KFeO2 (Pbca): theory against experiment

Formation energy: calculated: r2SCAN -1.807 eV/atom; r²SCAN+rVV10 -1.834 eV/atom; optB88-vdW -1.757 eV/atom; vdW-DF3-opt2 -1.679 eV/atom; PBE -1.53 eV/atom; r²SCAN+D3 -1.832 eV/atom; r²SCAN0 -1.991 eV/atom; revPBE -1.437 eV/atom; PBE+U -1.792 eV/atom; B3LYP -1.911 eV/atom; HSE06 -1.783 eV/atom; PBEsol -1.536 eV/atom; LDA -1.677 eV/atom; PBE0 -1.795 eV/atom | expt.: -691 kJ/mol, or -1.79 eV/atom (formation enthalpy, 298 K, thermochemical tables)
Volume: calculated: vdW-DF-cx 15.2 Å³/atom; revPBE 16.74 Å³/atom; r²SCAN+rVV10 15.15 Å³/atom; PBE0 15.76 Å³/atom; PBEsol 15.08 Å³/atom; LDA 14.16 Å³/atom; r²SCAN+D3 15.21 Å³/atom; revPBE+D3 15.67 Å³/atom; r2SCAN 15.44 Å³/atom; PBE 16.01 Å³/atom; r²SCAN0 15.44 Å³/atom; HSE06 15.78 Å³/atom; rVV10 15.51 Å³/atom; MS2 15.49 Å³/atom | expt.: 15.55 Å³/atom (diffraction)